EuCdGeSe4 in Ama2
functional: HSE06+D3
lattice constant a: 10.566 Å
lattice constant b: 10.441 Å
lattice constant c: 6.621 Å
measured: a = 10.752, b = 10.627, c = 6.674 Å (293 K, X-ray diffraction, on the paper's own axes)

LuCo3 in R-3m
functional: revPBE
magnetic moment: 0.9 μB/atom

C15 LuFe2 in Fd-3m
functional: OFR2
lattice constant a: 7.049 Å
measured: a = 7.217 Å (MgCu2 type)

RuSe2 in Pa-3
functional: BEEF-vdW
lattice constant a: 6.041 Å
measured: a = 5.92 Å (C2 (pyrite type))

HfPtSn in F-43m
functional: DFT (PBEsol)
volume: 21 Å³/atom
measured: volume 20.94 Å³/atom (diffraction)

cubic Laves phase ZrMo2
functional: OFR2
volume: 18 Å³/atom
measured: volume 17.92 Å³/atom (diffraction)

KTP-type KTA
functional: r²SCAN0
formation energy: -2.4 eV/atom

hexagonal Mn3Ge
functional: hybrid DFT (HSE06)
magnetic moment: 1.1 μB/atom
measured: Mn3Ge (D0_22, I4/mmm): saturation moment per atom 0.23 μB (298 K, composition Mn3.4Ge)

Bi2CdS4 in C2/m
functional: r²SCAN+D4
formation energy: -0.6 eV/atom

beta-magnesium molybdate in C2/m
functional: r²SCAN0
volume: 13 Å³/atom
measured: volume 13.23 Å³/atom (293 K, diffraction)

Zn2Mo3O8 in P63mc
functional: DFT (PBEsol)
computed band gap: 1.7 eV
measured: band gap 1.75 eV (polar hexagonal A2Mo3O8 (kamiokite type), single crystal, optical transmittance)

Pd2In3 in P-3m1
functional: hybrid DFT (HSE06)
formation energy: -0.6 eV/atom
measured: formation enthalpy -285 kJ/mol (300 K, high-temperature direct drop calorimetry)